With hybrid DFT (HSE06), we obtain for Al$_{4}$Os$_{8}$Ge$_{3}$Si$_{6}$ (space group Cc) a calculated E$_{g}$^dir of 1.26 eV.

Calculations on BPSe$_{4}$ (space group I222) with hybrid DFT (HSE06) yield a calculated E$_{g}$^dir of 1.89 eV.

With hybrid DFT (HSE06), we obtain for NbTiLa$_{2}$O$_{3}$N$_{3}$ (space group R3) a calculated E$_{g}$^dir of 2.51 eV and a calculated E$_{g}$^SOC of 2.41 eV.

Calculations on ordered Ga$_{0.2}$Al$_{0.8}$As (space group R3m) with DFT (r2SCAN) yield a calculated E$_{g}$^dir of 1.68 eV and a calculated E$_{g}$^SOC of 1.58 eV.

Calculations on SnTiO$_{4}$ (space group I$\bar{4}$m2) with hybrid DFT (HSE06) yield a calculated E$_{g}$^dir of 4.37 eV, a calculated E$_{g}$^SOC of 4.01 eV, a mass per unit volume of 5.10 g cm⁻³ and a signed distance to the hull of all other phases (positive above) of 74 meV/atom.

Calculations on Cr$_{12}$Ni$_{8}$TlCs$_{7}$O$_{48}$ (space group R3) with r2SCAN+U yield a calculated E$_{g}$^dir of 2.84 eV.

With hybrid DFT (HSE06), we obtain for VTiO$_{3}$ (space group R3c) a calculated E$_{g}$^dir of 1.53 eV.

With hybrid DFT (HSE06), we obtain for diboron trioxide-I a calculated E$_{g}$^dir of 8.72 eV.

Calculations on MoCuO$_{2}$ (space group R$\bar{3}$m) with r2SCAN+U yield a calculated E$_{g}$^dir of 2.52 eV and a calculated E$_{g}$^SOC of 2.28 eV.

With hybrid DFT (HSE06), we obtain for ordered Ga$_{0.5}$Al$_{0.5}$F$_{3}$ (space group C2/m) a calculated E$_{g}$^dir of 8.78 eV and a calculated E$_{g}$^SOC of 8.78 eV.

Experimentally, GaAs0.75P0.25 (alloy, F-43m) has a band gap of 1.72 eV (film, photoluminescence). With hybrid DFT (HSE06), we obtain for ordered GaAs$_{0.75}$P$_{0.25}$ (space group P$\bar{4}$3m) a calculated E$_{g}$^dir of 1.67 eV.

With r2SCAN0, we obtain for YLuRbSbO$_{6}$ (space group C2) a calculated E$_{g}$^dir of 6.08 eV, a mass per unit volume of 5.82 g cm⁻³ and a signed distance to the hull of all other phases (positive above) of 62 meV/atom.

With hybrid DFT (HSE06), we obtain for VS (space group P63/mmc) a calculated E$_{g}$^dir of 2.76 eV.

As measured, InTe (I4/mcm) has a band gap of 0.22 eV (polycrystal, optical absorption). As measured, InTe (tetragonal TlSe-type, I4/mcm) has a band gap of 0.4 eV (77 K, scanning tunnelling spectroscopy). Calculations on indium(II) telluride (InTe) (space group R3m) with hybrid DFT (HSE06) yield a calculated E$_{g}$^dir of 1.02 eV and a calculated E$_{g}$^SOC of 0.91 eV.

Calculations on Cu$_{5}$O$_{10}$P$_{2}$ (space group P$\bar{1}$) with r2SCAN+U yield a calculated E$_{g}$^dir of 1.86 eV.

With hybrid DFT (HSE06), we obtain for Mn$_{2}$Pb$_{7}$Si$_{6}$O$_{21}$ (space group R32) a calculated E$_{g}$^dir of 3.65 eV.